Benchmark for C5H16N2O10Te2V2 (P-1)

Volume
- experiment: 10.32 Å³/atom (100 K, diffraction)
- calculated, r2SCAN+U+rVV10: 10.05 Å³/atom